First-principles data

Formula  Space group  System  Method  Remark  Result  observed
As₄N₃O₆Rb  P6/mmm  same cell size and shape as KAs₄N₃O₆  LDA  -  theoretical band-gap energy 2.95 eV  -
MoNb₁₁  Cmmm  -  HSE12s  -  density of states within about 0.4 eV of the Fermi energy 1.138 states/eV per atom  -
FeO₄S  C2/c  -  PBEsol  -  V/N 14.3 A^3/atom  FeO4S (Pnma): volume 11.81 Å³/atom (293 K, diffraction)
KNaMnH6  P4/nmm  -  PBEsol  -  net magnetic moment μ 0.33 μ_B/atom  -
Hf3Sn3S2Se10  Cm  -  r²SCAN+D3(BJ)  -  V/N 25.5 A^3/atom  -
NbWGe  P4/nmm  -  mBEEF  -  formation energy from the elements -0.18 eV atom⁻¹  -
CH₃Cl  Cmc2₁  -  HSE12  doubtful  hole conductivity effective mass (directional harmonic mean) 2.146 m0  -
Fe₃Ir₂Ni₃Pt₄  P2/m  same cell size and shape as Fe₃Co₂Pt₄Ni₃  PBEsol  -  density of states within about 0.4 eV of the Fermi energy 1.087 states/eV per atom; spin polarization near the Fermi level -12.76 %; largest on-site spin moment 2.920 μB  -
SrC2  C2/m  -  r2SCAN  -  theoretical direct gap Eg,dir 3.021 eV  -
AgBa₂KSb₂  P6̄m2  -  SevenNet-l3i5 (machine-learned potential)  -  V/N 37.1 A^3/atom  -
CoTaTe₂  P2₁/c  at p = 6 GPa  HSE06+D3(BJ)  -  theoretical band-gap energy 0.00 eV  -
L12 Cu₃Pd  -  -3% axial strain in the [111] direction  PET-OMat-S (machine-learned potential)  -  strain-induced change in total energy 7.822 meV/atom; applied uniaxial stress (σ > 0 for tension) -6.520 GPa  -